DFT results

r2SCAN run on tetragonal Cu₆TaVTe₈ in P4̄m2, +1% (110) biaxial strain finished: mean electron effective mass = 1.26 m_e
MACE-MPA-0 (machine-learned potential) run on Co2Ni2GeSi in P4/mmm (remark: without LO-TO splitting) finished: highest zone-center phonon frequency = 363 cm-1
PBEsol run on rhombohedral Ga₄Al₃N₃Sb₄ in R3m finished: density of states within about 0.4 eV of the Fermi level = 0.333 states/eV per atom
mBJ run on cubic CSe₂ in Pa3̄, external pressure of 1.5 GPa finished: hole mass (harmonic mean over directions) = 1.044 m_e
EAM (force field) run on Mo3Co3Pt in R3m, at 8 GPa finished: volume = 13.4 Å³/atom
rVV10 run on triclinic C₄₆H₂₆Br₆N₈O₁₂ in P1̄ finished: theoretical smallest direct gap = 1.299 eV
HSEsol run on cubic Fe₃Al in Fm3̄m, uniaxial strain ε = +0.75% along [110] finished: net magnetic moment = 1.99 μB/atom; vs measured: unstrained Fe3Al (Fm-3m): saturation moment per atom 1.3 μB
r2SCAN run on Mg3Cd2ZnS6 in P3m1 finished: hole mass (harmonic mean over directions) = 0.648 m_e, shear modulus (Hill average) = 20.47 GPa, Young's modulus (Hill average) = 55.34 GPa, elastic constant C11 = 90.08 GPa, elastic constant C12 = 50.37 GPa
PBEsol run on triclinic CuAsN₂ in P1 finished: reflectance at 589 nm = 24.59 %, refractive index at 589 nm = 2.306, extinction coefficient at 589 nm = 1.141, refractive index at 193 nm = 2.090, extinction coefficient at 193 nm = 1.476
PBEsol+DMFT run on cubic Sr₂FeZnO₆ in Fm3̄m, external pressure of 9 GPa finished: largest lasting moment of a d shell in the paramagnet = 2.848 μB, largest instantaneous moment of a d shell = 3.120 μB
GLLB-SC run on triclinic Ta₂O₅ in P1̄ finished: theoretical smallest direct gap = 6.039 eV; vs measured: Ta2O5 (Amm2): band gap 4.0 eV (powder, diffuse reflectance)
r2SCAN-L run on Mn2Co4SiGe in P4/mmm (remark: doubtful: it includes the strain energy of another functional's geometry) finished: formation energy = -0.36 eV/atom
HSE06@PBE run on ordered AlSe₀.₅S₀.₅, ultrathin sheet (remark: doubtful) finished: electron affinity = 3.65 eV
MGGAC run on cubic CdVF₆ in Fm3̄m, moments aligned ferromagnetically finished: largest spin moment on one atom = 1.014 μB
r2SCAN run on tetragonal MgHgSn₂P₄ in I4̄ finished: lattice constant a = 5.906 Å, lattice constant c = 11.54 Å, density = 4.835 g/cm³, mean distance to the nearest neighbour = 2.529 Å
LDA run on RuCo2PdNi4 in P-4m2 finished: density of states within about 0.2 eV of the Fermi level = 1.569 states/eV per atom, spin polarisation near the Fermi level = -23.26 %, largest spin moment on one atom = 1.266 μB